Compound  Symmetry  Case  Theory  Remark  Magnetic moment [μB per atom]  measured
CoMgAl4O8  F-43m  -  DFT-PBEsol  -  0.21  -
Co2Cu  P-3m1  -  DFT-PBEsol  -  1.05  -
CCrN2Ti2  No. 164  -  r²SCAN+rVV10  -  0.41  -
NbO8TiV2  No. 12  ε_biax = +0.5% in the (010) plane  DFT-PBE  -  0.25  -
S2V  -  2D sheet, using the NbS2 cell parameters  DFT-PBEsol  -  0.28  -
Al3Ru  No. 65  using the AgAl3 cell parameters  DFT-PBE  -  0.06  -
BiFeO2S  No. 99  uniaxial [110] strain of +4.5%  DFT-HSE06  -  0.00  -
CuO6Sn2Zn  No. 146  -  PBE+U  -  0.10  -
NiOSSr  No. 47  -  DFT-r2SCAN  doubtful  0.31  -
MnO7Sb2Zn  No. 5  uniaxial [010] strain of -0.8%  DFT-PBE  -  0.45  -
Co4Fe5Ni  No. 166  -  DFT-PBEsol  -  2.10  Co4Fe5Ni (alloy, Im-3m): saturation moment per atom 2.126 μB (300 K, VSM saturation at room temperature)
InFeO3  R-3  -  DFT-PBE  -  0.00  -
AgCrF6Rb2  No. 225  -  DFT-r2SCAN  -  0.30  -
CoFePt  No. 107  -  WC  -  1.55  -
cubic CaO3Ru  No. 221  -  DFT-PBEsol  not the ground state  0.34  -
HfMo2O8Zr  No. 21  -  DFT-PBEsol  -  0.30  -